DFT results

A two-dimensional (2D) nanosheet of Sb2SnTe4 was studied in WC, where its electron affinity equals 4.4 eV. A two-dimensional (2D) nanosheet of rhombohedral Bi2GeTe4 (R-3m) (number of layers: 1) was studied in LDA, where its cleavage energy equals 0.3 J/m². The (001) surface of PtSn4 (Ccce) (9.6 Å film) was studied in SevenNet-l3i5 (machine-learned potential), where its surface energy equals 0.4 J/m². trigonal Li2N2Sn(10-11) surface (P-3m1) (7.6 Å thick) was studied in GGA-PBEsol, where its electron affinity equals 2.7 eV. Al4In2As5P (Cm) was studied in MS2 (remark: doubtful: it includes the strain energy of another functional's geometry), where its formation energy equals -0.5 eV per atom. Within PBE+D3, wurtzite InSb(11-20) surface (P6_3mc) (11.7 Å thick) is found to have a surface energy of 0.4 J/m². tetragonal BCu2GaSe4(100) surface (I-4) (13.3 Å thick) was studied in LDA, where its mean distance to the nearest neighbour equals 2.151 Å, its distance between the film's outermost nuclei equals 13.63 Å and its shortest distance between two atoms equals 1.925 Å. Within GGA-PBE, a Pb substitutional on Sb (PbSb) (next to 4 Bi, 2 Sb and 6 Yb) in orthorhombic BiSbYb (Amm2) (site fraction 1/12) is found to have a lattice constant a of 4.533 Å, a lattice constant b of 4.580 Å, a lattice constant c of 16.76 Å, a mean distance from the doped site to its 12 nearest neighbours of 3.503 Å and a change in volume per atom of 0.456 %. The (110) surface of rock-salt NaBr (Fm-3m) (10.6 Å film) was studied in HSE, where its electron affinity equals 2.1 eV. When NaBr (Fm-3m) is measured, the electron affinity is 0.4 eV (experimental parameter quoted from the review by Poole et al.). Within TPSS, rock salt NY(110) surface (Fm-3m) (6.9 Å thick) is found to have an electron affinity of 1.7 eV. A neutral Cl self-interstitial (Cl_i) in orthorhombic Cl3La2N (Ibam) (24-atom supercell) was studied in PBEsol+D3, where its net spin moment of the cell equals 1 μB and its largest spin moment on one atom equals 0.220 μB. trigonal AlAsInP(11-20) surface (P3m1) (4.1 Å thick) was studied in GGA-PBEsol, where its mean distance to the nearest neighbour equals 2.387 Å, its distance between the film's outermost nuclei equals 2.854 Å and its shortest distance between two atoms equals 2.309 Å. Within GGA-PBEsol, monoclinic ordered Ga0.5Al0.5As (Cm) is found to have a computed widest gap near the Fermi level of 1.089 eV and a computed gap between filled and empty levels of 1.089 eV. Within GGA-PBEsol, a Cl substitutional on S (ClS) in a sheet of MoS2 (12.5% Cl-doped) (remark: doubtful) is found to have a work function of 4.1 eV. A Bi substitutional on Se (BiSe) (next to 2 Hf and 1 Ta) in a sheet of HfSe4Ta (6.25% Bi-doped) was studied in LDA, where its density of states within about 0.4 eV of the Fermi level equals 0.398 states/eV per atom. monoclinic F3La4N3 (P2/m) was studied in GGA-PBEsol, where its volume equals 17 Å³ per atom. monoclinic Ba2LaNbO6(010) surface (C2/m) (6.1 Å thick) was studied in GGA-PBEsol, where its mean distance to the nearest neighbour equals 2.126 Å, its distance between the film's outermost nuclei equals 4.897 Å and its shortest distance between two atoms equals 1.834 Å. monoclinic AgAl3(001) surface (C2/m) (9.6 Å thick) was studied in LDA (remark: doubtful: it includes the strain energy of another functional's geometry), where its surface energy equals 1.1 J/m². monoclinic MoS2Se2Sn (Pm) was studied in PBE+D3(BJ), where its mean spacing of the layers equals 5.723 Å. Within r2SCAN+rVV10, a Mg substitutional on Cr (MgCr) in rhombohedral CrNaSe2 (R-3m) (25% Mg-doped) (remark: doubtful: the moment doesn't fit the electron count, so bands are partly filled on this k-mesh) is found to have a net spin moment of the cell of 8.418 μB and a largest spin moment on one atom of 2.925 μB. Within r²SCAN, wurtzite AlP(10-10) surface (P6_3mc) (6.7 Å thick) is found to have a mean distance to the nearest neighbour of 2.294 Å, a distance between the film's outermost nuclei of 4.820 Å and a shortest distance between two atoms of 2.251 Å. The (100) surface of GeSi3 (Pmn21) (11.6 Å film, hydrogen-capped) was studied in GGA-PBE, where its computed band gap equals 1.0 eV. orthorhombic SiTi(100) surface (Cmmm) (7.2 Å thick) was studied in r2SCAN+rVV10, where its work function equals 3.9 eV. Within GGA-PBE, fluorite-type CoSi2(110) surface (9.4 Å thick) (remark: doubtful: it includes the strain energy of another functional's geometry) is found to have a surface energy of 1.7 J/m².